Simulation summary

CdZn3S4 (space group Pmn21); r²SCAN+rVV10; ΔHf: -0.92 eV per atom
Ba4Au2Br (space group R-3m); r²SCAN+rVV10; ΔHf: -0.97 eV per atom
Er3Zr3RuPd2 (space group P-62m); r2SCAN; ΔHf: -0.52 eV per atom
Ag2Ca5N4 (space group P4/ncc, No. 130); r2SCAN; ΔHf: -0.69 eV per atom
LiMg26Se26I (space group F-43m); HSEsol; ΔHf: -1.38 eV per atom
Mn2SbTe (space group P-6m2, No. 187); r2SCAN; ΔHf: -0.31 eV per atom
magnesium silver antimonide (MgAgSb) (space group F-43m, No. 216); r²SCAN+rVV10; ΔHf: -0.25 eV per atom
NaSnP (space group R3m); HSE06+D3; ΔHf: -0.36 eV per atom
AuSbP2 (space group I-42d, No. 122); r2SCAN; ΔHf: 0.14 eV per atom
Co9Ge (space group P2_1/m, No. 11); r2SCAN; ΔHf: 0.05 eV per atom
FeO (space group P-1); r²SCAN+U+rVV10; ΔHf: -1.45 eV per atom [measured: FeO (Fm-3m): formation enthalpy = -272 kJ/mol (powder, tabulated thermochemical value)]
CaGe(BO3)2 (space group R-3); r2SCAN; ΔHf: -2.60 eV per atom
Pt8ZrSi4 (space group I4/mmm, No. 139); r2SCAN; ΔHf: -0.61 eV per atom
BaNb2O11P2 (space group R-3m, No. 166); r2SCAN; ΔHf: -2.85 eV per atom
Ga2RhV (space group P4/nmm, No. 129); r2SCAN; ΔHf: -0.46 eV per atom
Ca2Ge (space group Pnma); r2SCAN; ΔHf: -0.72 eV per atom